Computed values

| Formula | Space group | Case | Method | Result | experimental value |
|---|---|---|---|---|---|
| CaMg3S4 | I-42m | - | r2SCAN | E_f -1.75 eV/atom | - |
| rhombohedral Y₃NiHfN₅ | R3m | - | r2SCAN | E_f -1.48 eV/atom | - |
| cubic LaMo₄Sb₁₂ | Im3̄ | - | r2SCAN | largest atomic magnetic moment 1.73 μ_B; saturation magnetization 0.23 T; absolute value of the spin polarization at E_F 91 %; ferromagnetic stabilization energy relative to the lowest competing magnetic order 27 meV per magnetic atom | - |
| MoBe3 | Pm-3m | - | r2SCAN | E_f -0.23 eV/atom | - |
| monoclinic SrTiO | P2/c | - | r2SCAN | largest atomic magnetic moment 0.77 μ_B | - |
| tetragonal NiPd₆InTe | P4/mmm | - | r2SCAN | bulk elastic modulus 144 GPa | - |
| CsBiMnCl6 | P312 | - | r²SCAN+U+rVV10 | shear modulus 5 GPa; Young's modulus (Y) 14 GPa | - |
| monoclinic V₂O₅ (vanadia) | C2/m | - | r²SCAN+rVV10 | magnetic moment 0.00 μB per atom | - |
| monoclinic AlBO₃ (aluminium orthoborate) | C2/m | - | r2SCAN | cell volume per atom 7.7 Å³/atom | AlBO3 (R-3c): volume = 7.91 Å³/atom (diffraction) |
| YIn3O6 | Ia-3 | - | the learned potential PET-MAD, at its own relaxed structure and not DFT's | V_0 (MLIP-relaxed structure) 13.58 Å³/atom; formation energy ΔE_f with structures relaxed and evaluated by a machine-learned interatomic potential -2.325 eV/atom; MLIP energy above competing phases (MLIP-relaxed structures) 39 meV atom⁻¹ | - |
| trigonal HgReCl₆ | P3̄1c | (101̄3) surface plane | r²SCAN+rVV10 | surface formation energy 0.27 J/m^2 | - |
| orthorhombic TaRh₃Ge₃ | Pnma | - | r2SCAN | cell volume per atom 16.0 Å³/atom | - |
| rhombohedral Fe₂CoBe₇Al₂ | R3̄m | - | r2SCAN | bulk elastic modulus 147 GPa | - |
| tetragonal Fe₄Ni₃PtSi₁₆ | P4/mmm | - | r2SCAN | cell volume per atom 13.1 Å³/atom | - |
| tetragonal Co₃Cu₅ | P4/mmm | - | r2SCAN | shear modulus 72 GPa; Young's modulus (Y) 191 GPa | - |
| Cu3InAlBi3 | P-1 | - | r²SCAN+rVV10 | magnetic moment 0.00 μB per atom | - |